DFT results

According to SCAN, ceria (CeO$_2$) in Fm$\bar{3}$m has an average volume per atom of 13.3 Å³/atom. When it is measured, the volume is 13.20 Å³/atom (diffraction).
According to r2SCAN0, Ba4Ag3Ge20 in Pm-3n (remark: perhaps far from converged in the k-mesh) has a Debye temperature θ$_D$ of 235 K. Experimentally, it has a Debye temperature of 323 K (type-I clathrate, calorimetric, heat capacity).
According to HISS, BaAl4Se7 in Pc (on the r2SCAN+rVV10 structure) has a calculated smallest direct gap of 3.74 eV.
According to GGA-PBE, zinc-blende InP has an ε(0) of 15.1. Experiment gives it a static permittivity of 12.1 (298 K, at 1 MHz).
According to HSE06, Nb$_4$AlC$_3$ MAX phase has a bulk modulus of 237 GPa.
At the r2SCANh level, K$_3$NaSn$_3$Se$_8$ in P4/nbm shows a formation enthalpy of -0.94 eV/atom.
At the r2SCAN, at 300 K with vibrations level, skutterudite CoP$_3$ shows an average volume per atom of 14.3 Å³/atom. In the lab, it shows a volume of 14.33 Å³/atom (diffraction).
At the HSE06 level, half-Heusler GdPdBi shows an isotropic modulus of rigidity of 42.0 GPa, a Young's modulus (isotropic average) of 108 GPa, an effective isotropic Poisson ratio of 0.285, an elastic stiffness c11 of 138 GPa, an elastic stiffness c12 of 56.7 GPa and an elastic stiffness c13 of 56.7 GPa. Measurements on it find a Young's modulus of 102 GPa (half-Heusler, polycrystal, PEM).
According to r2SCAN+rVV10, AgAsSe2 in R-3m has a calculated energy gap of 0.05 eV. Experimentally, AgAsSe2 (rocksalt (B1), Fm-3m) has a band gap of 0.9 eV.
According to r2SCAN+U, at 300 K with vibrations, braunite Mn$_7$SiO$_{12}$ has an average volume per atom of 10.6 Å³/atom. Experimentally, it has a volume of 10.19 Å³/atom (diffraction).
According to GGA-PBE, spinel MnV$_2$O$_4$ has a bulk modulus of 170 GPa.
According to optB86b-vdW, Ca$_2$N in R$\bar{3}$m has an average volume per atom of 23.2 Å³/atom. Measurements on Ca2N (R-3m) find a volume of 24.02 Å³/atom (298 K, diffraction).
At the vdW-DF3-opt2 level, rock-salt PbSe in Fm-3m (remark: without LO-TO splitting) shows a highest phonon wavenumber at q = 0 (without LO–TO splitting) of 50 cm⁻¹. As measured, PbSe (Fm-3m) has a zone-centre TO phonon of 44 cm⁻¹ (NaCl type, 77 K).
At the r2SCAN+D4 level, Na$_3$Li(SO$_4$)$_2$·6H$_2$O in R3c shows an isotropic modulus of rigidity of 16.5 GPa, a Young's modulus (isotropic average) of 42.8 GPa, an effective isotropic Poisson ratio of 0.299, an elastic stiffness c11 of 59.3 GPa, an elastic stiffness c12 of 24.6 GPa and an elastic stiffness c13 of 22.7 GPa.
At the rev-vdW-DF2 level, lacunar spinel GaNb$_4$S$_8$ shows a length of lattice vector a of 9.993 Å. Experimentally, it has a = 9.985 Å (293 K, diffraction).
According to vdW-DF-cx, ferroelectric LiTaO3 in R3c has a formation enthalpy of -2.80 eV/atom. In the lab, it shows a formation enthalpy of -1416 kJ/mol (rhombohedral, powder, 298 K, oxide melt solution calorimetry with thermochemical cycle).
At the GGA-PBEsol level, Fe$_2$VSn in Fm$\bar{3}$m shows a length of lattice vector a of 5.925 Å. When it is measured, a = 5.959 Å (diffraction).
According to LAK, Ca(OH)$_2$ in P$\bar{3}$m1 has a bulk modulus of 44 GPa. When it is measured, the bulk modulus is 32.4 GPa (trigonal portlandite (brucite group), single crystal, Brillouin spectroscopy).
At the r2SCAN+rVV10 level, CoGa$_3$ in P4$_2$/mnm shows a net spin moment of 0.00 Bohr magnetons per atom.
At the MS2 level, Mo$_2$BC in Cmcm shows an average volume per atom of 10.2 Å³/atom.
According to HSE06+D3, layered perovskite Sr2RuO4 in I4/mmm has an elastic stiffness c33 of 285 GPa, an elastic stiffness c44 of 64.5 GPa and an elastic stiffness c66 of 62.3 GPa. In the lab, it shows a C33 of 257.2 GPa (tetragonal layered perovskite, single crystal, 4 K, resonant ultrasound spectroscopy), a C44 of 65.7 GPa (300 K, resonant ultrasound spectroscopy) and a C66 of 61.2 GPa (300 K, resonant ultrasound spectroscopy).
At the HSE06 level, cubic SrF$_2$ in Fm$\bar{3}$m shows an average volume per atom of 16.4 Å³/atom. In experiments on it, the volume is 15.54 Å³/atom (diffraction).
According to BEEF-vdW, calcite-type manganese(II) carbonate has an average volume per atom of 10.8 Å³/atom. Experimentally, it has a volume of 10.29 Å³/atom (295 K, diffraction).
According to LDA, YAg$_2$ in I4/mmm has a formation enthalpy of -0.37 eV/atom. Experimentally, it has a formation enthalpy of -79.8 kJ/mol, or -0.2757 eV/atom (high-temperature direct synthesis calorimetry).
At the revPBE+D3 level, FeTe$_2$O$_5$Br in P2$_1$/c (remark: D3 may have made this false; in its own antiferromagnetic order) shows a net spin moment of 0.00 Bohr magnetons per atom.
According to r2SCAN+D3, hausmannite (Mn$_3$O$_4$) (remark: D3 may have made this false) has an isotropic modulus of rigidity of 47.6 GPa, a Young's modulus (isotropic average) of 129 GPa, an effective isotropic Poisson ratio of 0.354, an elastic stiffness c11 of 272 GPa, an elastic stiffness c12 of 93.2 GPa and an elastic stiffness c13 of 111 GPa.
According to r2SCAN+rVV10, CuSe$_3$Br in Pmna has an average volume per atom of 24.9 Å³/atom. As measured, it has a volume of 24.80 Å³/atom (diffraction).
According to B3LYP, tetragonal PbTiO3 in P4mm (remark: it relaxed far from the starting structure) has a formation enthalpy of -2.54 eV/atom. Experimentally, it has a formation enthalpy of -1191 kJ/mol, or -2.468 eV/atom (single crystal, 298 K, Knudsen effusion mass spectrometry with DSC heat capacities).
According to r²SCAN, NiO in Fm-3m has an isotropic modulus of rigidity of 102 GPa, a Young's modulus (isotropic average) of 264 GPa, an elastic stiffness c11 of 405 GPa, an elastic stiffness c12 of 127 GPa, an elastic stiffness c13 of 127 GPa and an elastic stiffness c33 of 405 GPa. Measurements on NiO (Fm-3m) find a shear modulus of 90.8 GPa (at 298 K, from the elastic constants), a Young's modulus of 231.9 GPa (single crystal, 298 K), a C11 of 334 GPa (read from graph) and a C12 of 125 GPa.
At the r2SCAN+rVV10 level, ZrSiS in P4/nmm (remark: without LO-TO splitting) shows a highest phonon wavenumber at q = 0 (without LO–TO splitting) of 348 cm⁻¹. Experiment gives it a highest zone-centre phonon of 347 cm⁻¹ (tetragonal PbFCl-type, single crystal, 300 K, Raman spectroscopy).
At the GGA-PBEsol level, Be$_3$Mn$_4$Si$_3$O$_{12}$S in P$\bar{4}$3n shows a Mn spin moment of 3.86 Bohr magnetons.
According to vdW-DF2, LaCuOSe in P4/nmm has a formation enthalpy of -2.16 eV/atom.